First-principles data

According to GGA-PBEsol, orthorhombic SnSiO4 (C2221) has a volume per atom of 16.2 A^3/atom.
At the GGA-PBEsol level, rhombohedral LiZn2Mn3O8 (R3m) shows a volume per atom of 9.9 A^3/atom.
At the MACE-MPA-0 (machine-learned potential) level, orthorhombic TiPtSi2 (Pmn21) shows a volume per atom of 14.3 A^3/atom.
According to r²SCAN, Ag has a volume per atom of 17.3 A^3/atom. In experiments on it, the volume is 17.05 Å³/atom (293 K, diffraction).